First-principles data

According to rev-vdW-DF2, Br3 Cd1 Cl3 Rb1 Sb1 [P1, triclinic] has a calculated bandgap of 3.12 eV.
At the HISS level, Ir2 La1 Nb1 Ta1 [F222, orthorhombic] shows a calculated bandgap of 0.00 eV.
According to PBEsol, Al1 Co3 W2 [Cmmm, orthorhombic] (-3.6% isotropic strain within the (001) plane) has a calculated bandgap of 0.00 eV.
According to HISS, Al3 Hf3 Ir1 Si2 [P-62m, hexagonal] has a calculated bandgap of 0.00 eV.
According to PBEsol+SOC, Y2LuGaO [P4/mmm] (at 15 GPa) has a calculated bandgap of 0.00 eV.
At the PBEsol level, Nb3 Si2 [P4/mbm, tetragonal] shows a calculated bandgap of 0.00 eV.
At the r2SCAN level, NaAlHfPbO6 [R3] shows a calculated bandgap of 2.26 eV.
At the r2SCAN level, SrB2PtO6 [R-3] (+1% biaxial strain in the (11-20) plane) shows a calculated bandgap of 2.67 eV.
According to HISS+SOC, Ge1 Si1 Ta2 Ti2 [P4mm, tetragonal] (strained +2.25% in shear between [110] and [001]) has a calculated bandgap of 0.00 eV.
At the PBEsol+DMFT level, V6CN2 [P312] (on the lattice of Ta6CN2) shows a calculated bandgap of 0.00 eV.
According to SCAN, Al1 N3 Sc2 [P-3m1, trigonal] (-1.5% isotropic strain within the (0001) plane) has a calculated bandgap of 0.76 eV.
At the HSE06 level, Au5 Ca1 Zn1 [I-4m2, tetragonal] shows a calculated bandgap of 0.00 eV.
At the HISS level, C4 In1 Sc1 Zr2 [Cmmm, orthorhombic] (at the lattice parameters of ScInZr2N4) shows a calculated bandgap of 0.00 eV.
According to LDA (VWN), Br2 Cl1 I1 Li4 [I-4, tetragonal] has a calculated bandgap of 4.22 eV.
According to B3PW91, Br2 H1 Y1 [P63/mmc, hexagonal] ((0001) plane strained biaxially by +2.4%, remaining dimensions unchanged) has a calculated bandgap of 4.88 eV.
According to HISS, Cr2 Ir1 [Cmcm, orthorhombic] (strained +1.12% in shear between [100] and [010]) (remark: doubtful: the cell isn't fully relaxed) has a calculated bandgap of 0.00 eV.
At the WC level, Co2 V1 Zn1 [P4/mmm, tetragonal] (strained +4.5% in shear between [110] and [001]) shows a calculated bandgap of 0.00 eV.
At the HSE06 level, Cs1 Ga1 H6 Li1 Rb1 [P3m1, trigonal] shows a calculated bandgap of 2.43 eV.
According to LAK, Al2 B1 N2 P1 [Imm2, orthorhombic] has a calculated bandgap of 1.66 eV.
According to HSE06, Ba3 Se5 Si1 [I4/mcm, tetragonal] has a calculated bandgap of 2.50 eV. As measured, Ba3 Se5 Si1 (orthorhombic, Pnma) has a band gap of 2.58 eV.
According to r2SCAN, Mo1 Pt2 [I4/mmm, tetragonal] (at the lattice parameters of TaPt2) has a calculated bandgap of 0.00 eV.
At the LAK level, SnS2 [Pna21] shows a calculated bandgap of 2.57 eV. Measurements on SnS2 (2H polytype, hexagonal layered, P-3m1) find a band gap of 2.48 eV (single crystal, 0 K, FTIR optical absorption).
According to evGW@r2SCAN, ordered GaSb0.2As0.8 [I-4m2, tetragonal] has a calculated bandgap of 1.26 eV.
According to HSE06, europium disilicide (EuSi2) [P6/mmm, hexagonal] (remark: not the ground state; doubtful: it relaxed to a cell whose proportions differ from the given one's by over 8%) has a calculated bandgap of 0.00 eV.
According to r2SCAN+SOC, Ag4Al3 [Immm] (+1% biaxial strain in the (001) plane) has a calculated bandgap of 0.00 eV.
According to HSE06, chalcopyrite copper gallium selenide has a calculated bandgap of 1.38 eV. In the lab, it shows a band gap of 1.73 eV (chalcopyrite, low temperature).
At the rev-vdW-DF2 level, Bi1 Ga1 O3 [Cm, monoclinic] shows a calculated bandgap of 2.02 eV.
At the PBEsol level, ordered Ge0.25Sn0.75 [Cmme, orthorhombic] shows a calculated bandgap of 0.00 eV.
At the HSE06 level, In4GaAs5 [Imm2] (-3% uniaxial strain along [100], other dimensions held) shows a calculated bandgap of 0.53 eV. In experiments on In0.8Ga0.2As (alloy, zinc blende, F-43m), the band gap is 0.51 eV (film, 300 K, photoluminescence).
At the B3PW91 level, tantalum(V) oxide (Ta2O5) [Cmmm, orthorhombic] (external pressure of 1.5 GPa) shows a calculated bandgap of 3.88 eV. As measured, Ta2O5 (phase not stated) at ambient pressure has a band gap of 4.0 eV (approximate).
According to HSE06, Ni3 Rh2 [Immm, orthorhombic] ((100) plane strained biaxially by -1.5%, remaining dimensions unchanged) has a calculated bandgap of 0.00 eV.
At the HSE06 level, Al5 B2 P2 Sb5 [R3m, rhombohedral] shows a calculated bandgap of 0.00 eV.